Calculated properties

When RbY2TlSe4 (space group P-6m2) (-1% biaxial strain in the (11-20) plane) is calculated with SG4, the volume is 28.2 Å³/atom.

We ran PET-OMat-S (machine-learned potential) on La₂Ni₄AlSi₃ (space group P4̄m2) and found that its lowest optical phonon at the zone centre (negative if imaginary) is 90.10 cm⁻¹.

When SrMn₂Te₃ (space group P3̄m1) is calculated with DFT (r2SCAN) (remark: not the ground state), the energy of formation is -0.96 eV/atom.

We ran r2SCAN+rVV10 on TiMo₃Se₂Te₆ (space group P3m1) (-1% (0001) biaxial strain) and found that its strain normal to the (0001) plane is 0.531 %.

When MnFe₂In (space group P4/mmm) is calculated with DFT (LDA), the magnetocrystalline anisotropy per volume (positive for an easy axis) is 0.251 MJ/m³, the orbital moment of the most magnetic element is 0.023 μB and the Poisson's ratio (Hill average) is 0.321.

We ran r2SCAN+rVV10 on Sr₄In₂Zn₆Sn₃Ge₅ (space group Fmm2) (-1.5% (001) biaxial strain) and found that its volume is 22.3 Å³/atom.

When SbAl₂NAs₂ (space group Imm2) (fixed SbGa₂NAs₂ cell) is calculated with hybrid DFT (HSE06), the computed band gap is 0.00 eV.

When RaSnCl6 (space group R-3) is calculated with DFT (PBEsol), the volume is 26.3 Å³/atom.

When 87R-SiC (-2.4% (112̄0) biaxial strain) is calculated with hybrid DFT (HSE06), the computed band gap is 2.57 eV. When unstrained SiC (4H, P63mc) is measured, the band gap is 3.2 eV (indirect).

When β-TeO₂ (pressure: 4 GPa) is calculated with HSE06+D3, the longest distance from Te to its first shell of neighbours is 2.118 Å and the change in volume is -9.959 %.

When HfAuZn₄ (space group P6/mmm) (-2.4% axial strain in the [0001] direction) is calculated with OFR2, the density of states within about 0.2 eV of the Fermi level is 0.342 states/eV per atom.

We ran hybrid DFT (HSE06) on MnRhCoGe (space group F4̄3m) (-2% axial strain in the [111] direction) and found that its net moment is 1.29 μB/atom. Experimentally, MnRhCoGe (LiMgPdSn-type (Y-type) cubic Heusler, F-43m) has a saturation moment per atom of 1.225 μB (5 K, vibrating sample magnetometry up to 50 kOe).

We ran r2SCAN+rVV10 on Sr₆Ga₂O (space group Fm3̄m) and found that its density of states within about 0.2 eV of the Fermi level is 1.174 states/eV per atom.

We ran optB88-vdW on Pd₁₂Ag₃Sn (space group P4/mmm) and found that its density of states within about 0.4 eV of the Fermi level is 0.885 states/eV per atom.

We ran PBEsol+DMFT on Cr2S3Se (space group P3m1) (+0.5% biaxial strain in the (0001) plane) and found that its largest lasting moment of a d shell in the paramagnet is 0.137 μB and its largest instantaneous moment of a d shell is 1.959 μB.

We ran DFT (r2SCAN) on Ti₄Si₃Ge (space group P2/m) and found that its shortest distance from Ge to its first shell of neighbours is 2.664 Å and its longest distance from Ge to its first shell of neighbours is 2.978 Å.